Simulation summary

PET-MAD-S 1.6+D3(BJ) (machine-learned potential) run on Ga1 N5 Sc4 [R3m, No. 160] finished: formation energy = -1.65 eV per atom
RPBE run on O6 Si2 Ti1 [C2, No. 5] finished: cell volume per atom = 15.3 A^3/atom
HSE06@PBE run on Ge3 O8 Si1 [C2, No. 5], -1% equibiaxial strain in (001) finished: computed Eg^dir = 5.778 eV
DFT-LDA run on Cd3BiNAs2 [P-6m2] finished: formation energy = 0.29 eV per atom
GGA-PBEsol run on TiAl3-type TaGa3 finished: mean density of states in a window of roughly ±0.2 eV centred on EF = 0.190 states/eV per atom
GGA-PBE run on Ba3Mo2O7 [I4/mmm], -3% biaxial strain in the (110) plane finished: computed electronic band gap = 0.00 eV
PBEsol+D3(BJ) run on CeB6 [Pm-3m], -0.5% uniaxial strain along [111] finished: largest atomic spin magnetic moment = 0.516 μB, total energy per atom referenced to zero strain = 0.169 meV per atom, uniaxial normal stress (compression negative) = -1.010 GPa [lab value: unstrained CeB6 (CaB6 type, Pm-3m): ordered moment = 0.7 μB (for Ce, 1.3 K)]
SevenNet-l3i5+D3(BJ) (machine-learned potential) run on Y2HfTiO7 [Cm], -3% biaxial strain in the (010) plane, other dimensions held finished: total energy per atom referenced to zero strain = 25.92 meV per atom, half-trace of the in-plane stress tensor (compression negative) = -9.306 GPa
GGA-PBE run on Ge1 Ir1 Ni1 [P63/mmc, No. 194] finished: mean density of states in a window of roughly ±0.2 eV centred on EF = 0.512 states/eV per atom
HSE06 hybrid DFT run on double perovskite Cs2AgInBr6 [Fm-3m], at 1.5 GPa finished: computed electronic band gap = 1.13 eV [lab value: Cs2AgInBr6 (Fm-3m) at ambient pressure: optical gap = 2.36 eV (powder, diffuse reflectance)]
GGA-PBEsol run on Al2 As1 Ga1 La2 [Imm2, No. 44], +1.6% equibiaxial strain in (001) finished: mean density of states in a window of roughly ±0.2 eV centred on EF = 0.248 states/eV per atom, total energy per atom referenced to zero strain = 4.287 meV per atom, half-trace of the in-plane stress tensor (compression negative) = 1.854 GPa
GGA-PBE run on C1 N1 Zr2 [C2/m, No. 12] finished: density = 6.858 g cm⁻³, ⟨dNN⟩ = 2.324 Å
PET-OMat-S (machine-learned potential) run on C1 Re2 Si1 Y1 [Cmcm, No. 63], [100] axis strained uniaxially by -0.75% finished: total energy per atom referenced to zero strain = 0.465 meV per atom, uniaxial normal stress (compression negative) = -1.187 GPa
GW (G0W0@PBE) run on Al1 Ga1 In1 P3 [Imm2, No. 44], +3% equibiaxial strain in (001) finished: computed electronic band gap = 1.92 eV
GGA-PBEsol run on O3 Se1 Sn2 [R-3m, No. 166] finished: incompressibility = 77 GPa
GGA-PBEsol run on Co1 Fe1 Ni1 Pd1 [Pmmm, No. 47], [010] axis strained uniaxially by -1.5% finished: net spin moment = 1.41 Bohr magnetons per atom [lab value: unstrained Co1 Fe1 Ni1 Pd1 (alloy, Fm-3m): saturation moment per atom = 1.453 μB (50 K, isothermal magnetization)]
DFT-LDA run on CoCdZn4O6 [R3] finished: density = 6.109 g cm⁻³, ⟨dNN⟩ = 1.954 Å, length of lattice vector a = 5.622 Å, lattice constant c = 15.76 Å, ⟨d⟩ from the Co site to its 4 NNs = 1.918 Å
GGA-PBE run on rocksalt magnesium telluride, +1% equibiaxial strain in (001) finished: computed Eg^dir = 2.200 eV [lab value: unstrained MgTe (F-43m): band gap = 3.5 eV (quoted in the Experimental column of Table 1)]
GGA-PBEsol run on Ge1 Hf1 Rh1 [P-62m, No. 189] finished: mean density of states in a window of roughly ±0.2 eV centred on EF = 0.664 states/eV per atom
GGA-PBE run on O8 Si2 Ta1 Y1 [I-4m2, No. 119] finished: cell volume per atom = 11.3 A^3/atom
rev-vdW-DF2 run on B1 In1 P2 [R3m, No. 160], +1.2% equibiaxial strain in (0001) (remark: doubtful: the gap is so narrow that the bands may be crossed or inverted) finished: computed Eg^dir = 0.210 eV
SCAN run on Cs1 Cu1 Mo1 S4 [F-43m, No. 216] (remark: doubtful: it includes the strain energy of another functional's geometry) finished: formation energy = -0.68 eV per atom
GGA-PBEsol run on LaF3 [P-3m1], at 12 GPa finished: cell volume per atom = 15.1 A^3/atom [lab value: LaF3 (P-3c1) at ambient pressure: volume = 13.69 Å³/atom (diffraction)]
SCAN run on Mg3 N1 Zn1 [Pm-3m, No. 221] finished: mean density of states in a window of roughly ±0.2 eV centred on EF = 0.319 states/eV per atom